How well do first-principles methods describe CaAs3 (P-1)?

Density
- calculated, DFT-r2SCAN: 4.69 g/cm³
- calculated, r²SCAN+rVV10: 4.78 g/cm³
- experiment: 4.78 g/cm³ (CaP3 type, X-ray density, X-ray diffraction)

Volume
- calculated, r²SCAN+rVV10: 22.92 Å³/atom
- calculated, DFT-r2SCAN: 23.43 Å³/atom
- experiment: 22.86 Å³/atom (diffraction)

Band gap
- calculated, DFT-r2SCAN: 0.00 eV
- calculated, r²SCAN+rVV10: 0.00 eV
- calculated, DFT-HSE06: 0.00 eV
- experiment: 0.17 eV (triclinic CaP3-family structure, single crystal, magneto-infrared reflectivity)